DFT results

At the PET-OMat-S (machine-learned potential) level, Ba₂Os₃O₈ (C2/m) shows a mean atomic volume of 15.6 A^3/atom.
At the r2SCAN+rVV10 level, CaPd₂GeSi (P4/nmm) shows a mean atomic volume of 18.0 A^3/atom.
According to r2SCAN+SOC, A15 Cr₃Rh (Pm3̄n) (under biaxial strain of +0.5% in the (001) plane) has a mean atomic volume of 12.2 A^3/atom.
At the r2SCAN+D3(BJ) level, Nb2SSeTe2 (P3m1) shows a mean atomic volume of 23.8 A^3/atom.
At the LDA level, CO2 (Cmce) (at 0.5 GPa) shows a mean atomic volume of 11.8 A^3/atom. In the lab, CO2 (Pa-3) at ambient pressure shows a volume of 14.82 Å³/atom (150 K, diffraction).
According to r2SCAN+D3(BJ), Hf₄SnS₉Se (P3m1) has a mean atomic volume of 22.6 A^3/atom.
According to PET-OMat-S (machine-learned potential), ordered NiGe₀.₅Si₀.₅ (P4/nmm) has a mean atomic volume of 12.4 A^3/atom.
According to MACE-MPA-0 (machine-learned potential), In3PSb2 (P4/mmm) has a mean atomic volume of 25.4 A^3/atom.
According to r²SCAN, ordered Cu₂CdSn₀.₅Si₀.₅SSe₃ (Cm) (uniaxial strain ε = +3% along [001]) has a mean atomic volume of 22.8 A^3/atom.
At the GGA-PBEsol level, Fe₂CoNi₅ (Pmmm) (uniaxial strain ε = +2.4% along [001]) shows a mean atomic volume of 10.7 A^3/atom.
At the r²SCAN level, CdAs2 (I4122) (+1.6% biaxial strain in the (100) plane) shows a mean atomic volume of 25.7 A^3/atom.
At the PET-MAD-S 1.6 (machine-learned potential) level, Sr₃WSe₆ (C2/m) shows a mean atomic volume of 29.0 A^3/atom.
At the r²SCAN level, LaNiAl (P6̄2m) shows a mean atomic volume of 20.0 A^3/atom.
At the r²SCAN level, Cr₃Pt₁₃ (Amm2) (remark: not the ground state) shows a mean atomic volume of 15.0 A^3/atom.
According to rMS-RPBEl, CaAuBi (P6₃/mmc) has a mean atomic volume of 27.9 A^3/atom. In the lab, CaAuBi (F-43m) shows a volume of 26.80 Å³/atom (diffraction).
According to HSE, RbKNaSb (P63mc) has a mean atomic volume of 39.9 A^3/atom.
According to GGA-PBEsol, Sn₆Ge₅Si (P3m1) has a mean atomic volume of 28.3 A^3/atom.
According to GFN1-xTB (tight binding), TiS₂ (C2/m) has a mean atomic volume of 21.0 A^3/atom. In the lab, TiS2 (P-3m1) shows a volume of 18.96 Å³/atom (diffraction).
According to rigid-ion Morse (force field), Ca₂ZrO₄ (I4/mmm) has a mean atomic volume of 14.6 A^3/atom.
According to Stillinger-Weber (force field), ordered Cd₀.₇₅Hg₀.₂₅S (R3m) has a mean atomic volume of 24.9 A^3/atom.
At the r²SCAN level, ordered AgAsSe₀.₅S₂.₅ (Cm) (under 3 GPa pressure) shows a mean atomic volume of 21.2 A^3/atom.
According to rigid-ion Morse (force field), NiO (P3m1) has a mean atomic volume of 11.9 A^3/atom. In the lab, NiO (Fm-3m) shows a volume of 9.11 Å³/atom (diffraction).
According to GAM, Sr₃Ru₂Se₇ (I4/mmm) has a mean atomic volume of 26.6 A^3/atom.
According to GGA-PBEsol, CoV₃Ge₂ (P3m1) has a mean atomic volume of 12.7 A^3/atom.